DFT results

Compound & Space group & System & Functional & Remark & Theoretical smallest direct gap [eV] & measured \\
\hline
AuNa$_{2}$P & Cmcm & - & HSE06@PBE & - & 0.812 & - \\
GeBiSbS4 & - & sheet & WC & - & 0.930 & - \\
Al$_{2}$HgS$_{4}$ & Fd$\bar{3}$m & - & GLLB-SC & - & 2.299 & - \\
ordered Ga$_{0.5}$Al$_{0.5}$Sb$_{0.25}$P$_{0.25}$As$_{0.5}$ & Aem2 & -4.5% (010) biaxial strain, out-of-plane dimension fixed & DFT-HSE06 & - & 1.076 & - \\
TiMg$_{2}$GeO$_{6}$ & R3 & - & DFT-PBEsol & - & 3.303 & - \\
zinc-blende ZnSe & F-43m & -0.75% biaxial strain in the (110) plane & DFT-PBEsol & - & 1.235 & unstrained ZnSe (F-43m): band gap 2.58 eV (298 K, direct) \\
GeSiN2O & Cm & - & GW (G0W0@PBEsol) & - & 6.048 & - \\
rock-salt RbI & Fm$\bar{3}$m & at p = 1.5 GPa & MS2 & - & 4.797 & RbI (rocksalt, Fm-3m) at ambient pressure: band gap 6.1 eV \\
WTe$_{2}$ & - & 2D sheet, uniaxial ε = -3% along the shortest lattice translation & WC & - & 1.369 & - \\
ordered CuAl$_{0.5}$Ga$_{0.5}$O$_{2}$ & P$\bar{3}$m1 & - & PBE0 & - & 4.859 & - \\
wurtzite CdTe & P63mc & - & DFT-r2SCAN & - & 1.342 & CdTe (P63mc): band gap 1.47 eV (film, UV-Vis absorption) \\
SnPbSSe & Pm & -3% (001) biaxial strain, out-of-plane dimension fixed & B3PW91 & - & 1.572 & - \\
BN & F-43m & - & GW (G0W0@PBE) & - & 11.03 & BN (hexagonal (layered), P63/mmc): smallest direct gap 6.42 eV (film, 300 K, photocurrent excitation spectroscopy) \\
S & P3$_{1}$21 & - & PBE+D3(BJ) & - & 2.197 & - \\
Ca$_{4}$PBiO & I4mm & - & HSE06@PBE & - & 2.084 & - \\
Ca2AsCl & P3m1 & -1.5% biaxial strain in the (0001) plane & HSE06@PBE & - & 2.286 & - \\
ordered Ba$_{0.5}$Ca$_{0.5}$TiO$_{3}$ & Fm$\bar{3}$m & at the lattice parameters of BaSrTi$_{2}$O$_{6}$ & DFT-PBE & - & 1.780 & - \\
HfSnGe4Si2O16 & Cm & - & DFT-PBEsol & - & 2.080 & - \\
ordered K$_{0.5}$Rb$_{0.5}$MnF$_{3}$ & Fm$\bar{3}$m & - & rSCAN & - & 3.721 & - \\
ordered W$_{0.5}$Mo$_{0.5}$Se$_{1.5}$Te$_{0.5}$ & P3m1 & +1.6% (0001) biaxial strain, out-of-plane dimension fixed & HSE06@PBE & - & 1.337 & - \\
ordered Cd$_{0.5}$Mg$_{0.5}$BrI & Pmm2 & - & PBE+D3(BJ) & - & 2.385 & - \\
GeSi2O6 & C222 & +3% biaxial strain in the (010) plane, other dimensions held & HSE06@PBE & - & 6.212 & - \\
4H-SnSe2 & P63mc & -3% biaxial strain in the (0001) plane & PBE+D3(BJ) & - & 0.518 & unstrained SnSe2 (CdI2 type (C6), P-3m1): smallest direct gap 1.62 eV (direct transition, optical absorption) \\
MgSrH$_{4}$ & Cmc2$_{1}$ & at p = 4 GPa & DFT-PBE & - & 3.049 & - \\
Mo4Se7Te & Pm & +3% biaxial strain in the (001) plane & GFN1-xTB (tight binding) & doubtful: it relaxed to a cell whose proportions differ from the given one's by over 8% & 0.904 & - \\
Ge$_{2}$BiSb$_{3}$Te$_{8}$ & Pm & +1.5% (001) biaxial strain, out-of-plane dimension fixed & HSE06@PBE & doubtful: the step to a band edge, which was taken from another method's bands, may not hold here & 0.434 & - \\
Sc$_{2}$CO & R$\bar{3}$m & +1.6% isotropic strain within the (0001) plane & LAK & - & 0.767 & - \\
NaCl-type CuBr & - & - & GW (G0W0@PBE) & - & 2.016 & CuBr (cubic, F-43m): band gap 2.94 eV (300 K, direct) \\
ordered CdSe$_{0.5}$Te$_{0.5}$ & P$\bar{4}$m2 & - & DFT (LDA) & - & 0.197 & - \\
β-SiC & - & - & GW (G0W0@PBE) & - & 5.633 & smallest direct gap 6.0 eV (cubic, 300 K) \\
YLaO$_{3}$ & P3m1 & - & HSE06@PBE & - & 6.231 & - \\
α-quartz SiO$_{2}$ & - & ε = +3% along [1$\bar{1}$00], all other strain components zero & DFT-HSE06 & - & 7.789 & unstrained SiO2 (P42/mnm): optical gap 8.75 eV (single crystal, 290 K, optical absorption threshold) \\